Computed values

rhombohedral perovskite potassium niobate by DFT (LDA) => relative permittivity ε$_{r}$ (electronic contribution, averaged over directions) 5.492, direction-averaged n(0) 2.344, optical birefringence (extraordinary minus ordinary) -0.116 [expt.: KNbO3 (Amm2): electronic permittivity 4.5 (single crystal, at 1060 nm, square of refractive index at 1.06 um), refractive index 2.3, size of the birefringence 0.1478 (single crystal)]
LiTlGeF$_{6}$ in #149 by PET-OMat-S (machine-learned potential) => frequency of the lowest Γ-point optical mode (negative values denote imaginary frequencies) 43.61 cm⁻¹
MgCdSe2 in Pc by optPBE-vdW => theoretical band gap 1.18 eV
Al$_{3}$RhGa$_{2}$ in #71 by DFT-HSE06 => volume 16.1 Å3/atom
Li$_{2}$CaMgBr$_{4}$Cl$_{2}$ in #1, uniaxial strain ε = -1% along [010] by DFT-HSE06 => theoretical lowest direct bandgap 5.889 eV
Bi$_{2}$S$_{2}$Te in #12 by DFT-PBEsol => orientationally averaged effective hole mass (harmonic average) 0.942 m_e
ZrV$_{3}$C$_{4}$ in #221 by WC => volume 9.9 Å3/atom
Zr$_{2}$TiN in #71 by LAK => DOS near E$_{F}$ (about ±0.2 eV) 0.550 states/eV per atom, avg. Fermi velocity v$_{F}$ 3.399 10⁵ m/s
YScIn in #129 by DFT-HSE06 => theoretical band gap 0.00 eV
SrAuLiSi$_{2}$ in #119 by WC => DOS near E$_{F}$ (about ±0.2 eV) 0.334 states/eV per atom
TiNbRu$_{3}$Ga in #38 by DFT-r2SCAN (remark: without LO-TO splitting) => highest phonon wavenumber at q = 0 (without LO–TO splitting) 284 cm⁻¹
MnFe$_{2}$Al in #225, keeping the MnFe$_{2}$Ga lattice by MS-B86bl => theoretical band gap 0.00 eV
Ni$_{3}$SnN in #221, (111) biaxial strain, ε = +3% by DFT-r2SCAN => lattice parameter a 3.898 angstrom, crystal density 8.683 g/cm³, ⟨d$_{NN}$⟩ 2.098 angstrom, shortest N–neighbor distance in the first coordination shell 1.949 angstrom, longest N–neighbour distance in the first coordination sphere 1.949 angstrom, relative change in the (111) interplanar spacing -3.754 %
Sc2SiGeO7 in Cm by r2SCAN+D3(BJ)-ATM => theoretical lowest direct bandgap 5.180 eV
Ag$_{3}$TaS$_{2}$Te$_{2}$ in #5 by DFT-r2SCAN => theoretical band gap 0.77 eV
La$_{8}$AgAuAl$_{2}$ in #139, strained +1.5% in shear between [100] and [001] by DFT-HSE06 => DOS near E$_{F}$ (about ±0.4 eV) 0.771 states/eV per atom, total energy per atom referenced to zero strain 0.628 meV per atom, shear stress component 0.443 GPa
Zr4SnGe in Imma by DFT-PBEsol => DOS near E$_{F}$ (about ±0.4 eV) 0.751 states/eV per atom
Zr$_{4}$C$_{3}$O in #221 by TM (remark: doubtful: the cell and its end members may not have kept one structure) => ΔH$_{mix}$ relative to ZrC (Fm-3m) and ZrO (Fm-3m) -120.9 meV per atom
BaAl2Te2Se2 in Pnc2 by DFT-PBEsol => speed of sound (shear waves, polycrystal) 1.812 km s⁻¹, Debye characteristic temperature from elastic data 191.0 K
LaSc$_{2}$F$_{3}$At$_{6}$ in #8 by HSE06+D3(BJ) (remark: without LO-TO splitting) => highest phonon wavenumber at q = 0 (without LO–TO splitting) 299 cm⁻¹
CdTiO$_{3}$ (cadmium titanate) in #36, keeping the ZnTiO$_{3}$ lattice by DFT-PBEsol (remark: without LO-TO splitting) => highest phonon wavenumber at q = 0 (without LO–TO splitting) 742 cm⁻¹ [expt.: unstrained CdTiO3 (R-3): highest zone-centre phonon 694 cm⁻¹ (powder, Raman spectroscopy)]
Zr$_{2}$W$_{3}$N$_{5}$ in #187 by DFT-HSE06 => DOS near E$_{F}$ (about ±0.2 eV) 0.175 states/eV per atom
CdZn$_{2}$HgSeTe$_{3}$ in #8, (001) biaxial strain, ε = -1% by DFT-r2SCAN (remark: without LO-TO splitting) => highest phonon wavenumber at q = 0 (without LO–TO splitting) 185 cm⁻¹
K$_{2}$BaSrI$_{6}$ in #146 by PET-MAD-S 1.6 (machine-learned potential) => volume 50.2 Å3/atom
Sc$_{4}$SbTe$_{4}$ in #12, uniaxial strain ε = -2% along [001] by DFT-PBEsol => volume 26.3 Å3/atom
Ti2Ir in I4/mcm, on the lattice of Zr2Ir by r2SCAN+SOC => DOS near E$_{F}$ (about ±0.2 eV) 1.131 states/eV per atom
RbNa$_{2}$H$_{3}$ in #71, uniaxial strain ε = -0.75% along [001] by r2SCAN0 => volume 18.1 Å3/atom
Rb$_{2}$LiTcO$_{4}$ in #82 by MACE-MPA-0 (machine-learned potential) => G$_{H}$ 16.78 GPa, Young's modulus E in the Hill approximation 43.00 GPa, elastic stiffness coefficient c$_{11}$ 71.07 GPa, elastic stiffness coefficient c$_{12}$ 19.87 GPa, elastic stiffness coefficient c$_{13}$ 23.54 GPa, elastic stiffness coefficient c$_{33}$ 34.81 GPa
AgNi$_{2}$VS$_{4}$ in #111, under uniaxial strain of +2.4% in the [110] direction, other dimensions fixed by OFR2 => theoretical band gap 0.00 eV
Sc$_{6}$PtAuIn$_{4}$ in #139 by DFT-HSE06 => theoretical band gap 0.00 eV
M'-yttrium tantalate, strained +3% in shear between [010] and [100] by DFT-r2SCAN => theoretical band gap 4.59 eV [expt.: unstrained YTaO4 (P2/c): band gap 5.1 eV (powder, absorption edge and luminescence excitation)]
ordered Li$_{0.25}$Na$_{0.75}$I in #121 by DFT-PBEsol => enthalpy of formation -1.34 eV atom⁻¹